First-principles data

Formula & Space group & System & Method & V/N [Å³/atom] & expt. \\
\hline
Hf$_2$Cr$_3$Mn & R$\bar{3}$m, no. 166 & +3.6% uniaxial strain along [11-20] & DFT-HSE06 & 14 & - \\
BaGa$_2$Se$_2$Te$_2$ & Cccm, no. 66 & - & PET-OMAD-S (machine-learned potential) & 31 & - \\
ZrTiNbN$_3$ & Imm2, no. 44 & - & TM & 11 & - \\
TaB (tantalum monoboride) & Cmcm, no. 63 & - & PET-OMAD-S (machine-learned potential) & 11 & volume = 11.21 Å³/atom (diffraction) \\
MgZn$_3$Te$_4$ & P$\bar{4}$m2, no. 115 & - & DFT-PBEsol & 29 & - \\
Au$_2$SnSb & R$\bar{3}$m, no. 166 & -0.75% biaxial strain in the (11-20) plane & optB88-vdW & 25 & - \\
Zr$_3$TiP$_2$Se$_4$ & Pm, no. 6 & - & rVV10 & 22 & - \\
Ga$_2$S$_2$Te & I4$_1$md, no. 109 & -0.75% biaxial strain in the (110) plane & DFT-r2SCAN & 26 & - \\
Sc$_2$Se$_3$ (scandium(III) selenide) & Immm, no. 71 & +1% uniaxial strain along [010] & DFT-PBEsol & 24 & - \\
Ga$_3$AsSb$_2$ & P3m1, no. 156 & - & optPBE-vdW & 28 & - \\
Cd$_2$Cl$_3$Br & Pmm2, no. 25 & - & HSE06+D3(BJ) & 26 & - \\
Ca$_6$Mg$_2$Cu$_3$Ag & I4mm, no. 107 & - & PET-OMat-S (machine-learned potential) & 26 & - \\
MoO$_3$ (molybdenum(VI) oxide) & P6$_3$, no. 173 & - & SG4 & 12 & MoO3 (Pnma): volume = 12.68 Å³/atom (diffraction) \\
AgSnGaF$_6$ & P312, no. 149 & -2% biaxial strain in the (11-20) plane & DFT (LDA) & 14 & - \\
Sn4AsIBr4 & Cm & - & PET-OMat-S (machine-learned potential) & 36 & - \\
SnGeC3Si & Cm & - & SevenNet-0 (machine-learned potential) & 13 & - \\
HgMgZnS3 & Cm & - & DFT-r2SCAN & 23 & - \\
BaMgAsH & P4/nmm, no. 129 & - & DFT-HSE06 & 23 & - \\
Hf4N2AsTe & P-6m2 & - & DFT-PBEsol & 16 & - \\
SrBi$_2$SnO$_6$ & R3, no. 146 & - & DFT (LDA) & 15 & - \\
Ga$_4$As$_2$BiP & I$\bar{4}$, no. 82 & +0.8% biaxial strain in the (110) plane & DFT-PBEsol & 24 & - \\
MgSc$_2$Zr & P4mm, no. 99 & - & DFT-r2SCAN & 24 & - \\
SrHfV2O8 & P-3m1 & - & PET-MAD-S 1.6 (machine-learned potential) & 16 & - \\
LaSiAl & P6$_3$/mmc, no. 194 & - & DFT-r2SCAN & 23 & - \\
CsRbAu$_2$Te$_2$Se$_4$ & C2, no. 5 & - & DFT-PBEsol & 31 & - \\
chalcopyrite zinc tin nitride & - & +0.5% biaxial strain in the (001) plane & M06-SX & 13 & - \\
LaAgTe & P4/nmm, no. 129 & - & PET-OMat-S (machine-learned potential) & 30 & - \\
ScAuGe & F$\bar{4}$3m, no. 216 & - & DFT (LDA) & 19 & ScAuGe (P63mc): volume = 18.34 Å³/atom (diffraction) \\
CsK$_2$AsO$_4$ & I$\bar{4}$2m, no. 121 & at 2.5 GPa & DFT (LDA) & 18 & - \\
MgCu$_2$GeSe$_3$Te & Cm, no. 8 & - & rVV10 & 25 & - \\
Pd3Cd2 & I4/mmm & - & DFT-r2SCAN & 17 & - \\
Be$_2$Zn & Fd$\bar{3}$m, no. 227 & - & DFT-PBEsol & 10 & - \\